According to PBE+U, triclinic Ca₄NiFe₈O₁₇ in P1, #1 has an a of 6.038 Å, a lattice constant b of 6.050 Å and a length of lattice vector c of 11.49 Å. At the PBE+D3(BJ) level, trigonal HfZrVTe₆ in P3m1, #156 (+1.5% [11̄00] uniaxial strain) shows an a of 3.828 Å, a length of lattice vector c of 19.21 Å, a theoretical density of 7.471 g/cm³, a mean nearest-neighbour (NN) spacing of 2.814 Å, a shortest Hf–neighbor distance in the first coordination shell of 2.855 Å and a maximum distance from Hf to its first-shell neighbors of 2.867 Å. At the r2SCAN+rVV10 level, GaBN2 in P-62m shows an a of 4.928 Å, a length of lattice vector c of 6.408 Å, a theoretical density of 4.013 g/cm³ and a mean nearest-neighbour (NN) spacing of 1.559 Å. According to PBEsol, rhombohedral ZnTiBr₆ in R3̄, #148 has an a of 6.370 Å, a length of lattice vector c of 17.28 Å, a theoretical density of 4.863 g/cm³ and a mean nearest-neighbour (NN) spacing of 2.512 Å. According to r2SCAN, orthorhombic Sr₃ZrHfTiO₉ in Amm2, #38 has an a of 4.065 Å, a lattice constant b of 5.733 Å, a length of lattice vector c of 17.25 Å, a theoretical density of 5.987 g/cm³, a mean nearest-neighbour (NN) spacing of 2.134 Å and a shortest Sr–neighbor distance in the first coordination shell of 2.656 Å. At the PBE+D3(BJ) level, monoclinic WMo₂S₆ in Cm, #8 ((001) plane strained biaxially by -1.5%) shows an a of 5.382 Å, a lattice constant b of 9.322 Å, a length of lattice vector c of 6.307 Å, a theoretical density of 6.219 g/cm³, a mean nearest-neighbour (NN) spacing of 2.392 Å and a shortest W–neighbor distance in the first coordination shell of 2.392 Å. At the PBE level, orthorhombic Cu₂AlSb in Pmn2₁, #31 (+3% [001] uniaxial strain) shows an a of 4.073 Å, a lattice constant b of 6.436 Å, a length of lattice vector c of 5.190 Å, a theoretical density of 6.733 g/cm³, a mean nearest-neighbour (NN) spacing of 2.580 Å and a shortest Al–neighbor distance in the first coordination shell of 2.524 Å. At the PBEsol level, cubic SrTiO3 in Pm-3m (-2.4% uniaxial strain along [111]) shows an a of 3.881 Å, a theoretical density of 5.216 g/cm³, a mean nearest-neighbour (NN) spacing of 2.096 Å, a shortest Ti–neighbor distance in the first coordination shell of 1.940 Å, a maximum distance from Ti to its first-shell neighbors of 1.940 Å and a mean strain normal to the load axis of 0.608 %. As measured, unstrained SrTiO3 (cubic perovskite, Pm-3m) has a = 3.905 Å (single crystal, XRD). As measured, unstrained SrTiO3 (isometric, Pm-3m) has a density of 5.13 g/cm³ (single crystal).